Simulation summary

## wurtzite germanium carbide in #186
PBEsol results
remark: without LO-TO splitting
maximum zone-center phonon frequency (no LO-TO splitting): 763 cm-1

## ordered Sc0.5Al0.5N in #115
PBEsol results
volume: 12.3 A^3/atom

## D022 niobium trialuminide
PBEsol results
bulk elastic modulus: 134 GPa

## HfSiO4 in I41/amd
GLLB-SC results
remark: doubtful
electron effective mass m*: 2.17 m₀

## hcp rhenium in #194, external pressure of 5 GPa
optB88-vdW results
density of states within about 0.2 eV of the Fermi energy: 0.811 states/eV per atom
orientationally averaged unscreened plasma frequency: 7.723 eV
basal-plane Drude plasma energy ħω_p: 7.104 eV
intraband plasma frequency ω_p (E ∥ c): 8.833 eV
(ρλ)_avg over directions: 5.771 10⁻¹⁶ Ω m²
ρ_0λ within the basal plane: 6.783 10⁻¹⁶ Ω m²

## LaPd2Ge2 in #139
SCAN results
calculated band gap: 0.00 eV
expt.: band gap 0 eV (a metal, no gap)

## ordered YSb0.25P0.75 in #221
PBEsol results
calculated band gap: 0.00 eV

## rocksalt scandium mononitride in #225, +0.8% uniaxial strain parallel to [110]
PW91 results
density of states within about 0.2 eV of the Fermi energy: 0.020 states/eV per atom
ΔE vs. the undeformed cell: 0.763 meV per atom
σ_uniaxial (tensile > 0): 2.963 GPa

## CaCuO2 in P4/mmm, at 20 GPa
PBE+D3 results
density of states within about 0.2 eV of the Fermi energy: 0.170 states/eV per atom
Fermi velocity averaged over the Fermi surface: 6.721 10⁵ m/s

## CrB-type CaSi in Cmcm
LDA results
density of states within about 0.2 eV of the Fermi energy: 0.466 states/eV per atom
Fermi velocity averaged over the Fermi surface: 3.693 10⁵ m/s

## Lu2VAsO8 in #119
PBEsol results
formation energy per atom: -2.74 eV per atom

## AlB2-type niobium diboride in #191
LAK results
calculated band gap: 0.00 eV
expt.: band gap 0 eV (AlB2 type, a metal, no gap)

## Nowotny–Juza lithium zinc phosphide
PET-OMAD-S (machine-learned potential) results
volume: 15.2 A^3/atom
expt.: volume 16.08 Å³/atom (diffraction)

## RbLaSe2 in #166
PBEsol results
frequency of the lowest Γ-point optical mode (negative values denote imaginary frequencies): 66.28 cm-1
mean κ_lat (T = 300 K): 2.468 W/mK
in-plane (⊥ c) lattice thermal conductivity at 300 K: 2.970 W/mK
c-axis κ_lat at 300 K: 1.465 W/mK
direction-averaged lattice contribution to the thermal conductivity at 300 K with every element isotopically pure: 2.495 W/mK

## cubic sodium selenoantimonate in #217
rSCAN results
volume: 26.2 A^3/atom
expt.: volume 26.38 Å³/atom (diffraction)

## HgZn2S3 in #156
PBEsol results
volume: 21.2 A^3/atom